First-principles data

IrMgTh (space group P6̄2m); r2SCAN; volume: 21.8 Å³ per atom
ScHf2Si2 (space group P4/mbm); r2SCAN; volume: 18.2 Å³ per atom
CuBi₂KS₄ (space group C2/m); r2SCAN+rVV10; volume: 24.6 Å³ per atom [lab value: CuBi2KS4 (Cmc21): volume 24.71 Å³/atom (diffraction)]
AlAuLa (space group I4₁md); PBE; volume: 25.2 Å³ per atom
cubic rhenium(VI) oxide; r2SCAN; volume: 13.1 Å³ per atom [lab value: volume 13.02 Å³/atom (diffraction)]
TiURb₂O₆ (space group R3m); r2SCANh; volume: 13.8 Å³ per atom
OsLuB₂ (space group Pnma); r2SCAN; volume: 11.9 Å³ per atom
SnBaCl₄ (space group Amm2); r2SCAN; volume: 31.4 Å³ per atom
ZnAgF₃ (space group R3̄c); HSE06; volume: 12.8 Å³ per atom [lab value: ZnAgF3 (Pm-3m): volume 11.77 Å³/atom (diffraction)]
CaZn5 (space group P6/mmm); r2SCAN; volume: 17.0 Å³ per atom
CdTh₃C (space group Pm3̄m); r2SCAN; volume: 26.4 Å³ per atom
Y3Sc3ReTe2 (space group P-62m); PBE; volume: 25.0 Å³ per atom